We ran PET-OMat-S (machine-learned potential) on SiGe11 (No. 156) and found that its volume is 23.6 Å³ per atom.

When CdO (No. 194) is calculated with r2SCAN+D4, the volume is 17.9 Å³ per atom. Experiment gives CdO (Fm-3m) a volume of 12.94 Å³/atom (diffraction).

When PbCdF4 (P4/mmm) is calculated with LDA, the volume is 14.3 Å³ per atom.

When Al2GaIn5N8 (No. 8) (biaxially strained by -2.4% in the (001) plane) is calculated with PBEsol, the volume is 13.2 Å³ per atom.

When NbSiC2 (No. 156) (biaxially strained by +2% in the (0001) plane) is calculated with PBE, the volume is 12.7 Å³ per atom.

We ran PBEsol on SnGeSi4 (P-1) (-0.5% uniaxial strain along [010]) and found that its volume is 22.4 Å³ per atom.

When W2SO9 (No. 65) is calculated with PBE, the volume is 13.4 Å³ per atom.

When GeTiO4 (No. 149) (biaxially strained by -1% in the (0001) plane) is calculated with r2SCAN, the volume is 20.8 Å³ per atom.

When Al2MgS2Se2 (No. 166) (biaxially strained by -1.6% in the (0001) plane) is calculated with MACE-MPA-0+D3(BJ) (machine-learned potential), the volume is 21.7 Å³ per atom.

When ordered Zr0.5Ti0.5N (No. 156) (biaxially strained by +1% in the (0001) plane) is calculated with PET-OMAD-S (machine-learned potential), the volume is 10.6 Å³ per atom.

When cubic perovskite RuSrO3 (pressure: 7.5 GPa) is calculated with PBEsol, the volume is 11.5 Å³ per atom. When RuSrO3 (Pnma) at ambient pressure is measured, the volume is 12.08 Å³/atom (diffraction).

When SbAlPAs (No. 25) is calculated with PBEsol, the volume is 25.2 Å³ per atom.

We ran LAK on In3BN4 (No. 156) and found that its volume is 13.8 Å³ per atom.

When alpha-BiLi is calculated with PBEsol, the volume is 23.1 Å³ per atom.

When half-Heusler SnAuMg (No. 216) (ε_[110] = -1.2%, uniaxial) is calculated with PET-OMAD-S (machine-learned potential), the volume is 21.9 Å³ per atom. When unstrained SnAuMg (F-43m) is measured, the volume is 21.95 Å³/atom (diffraction).

We ran MS2 on SrCaZr2O6 (I-42m) and found that its volume is 13.5 Å³ per atom.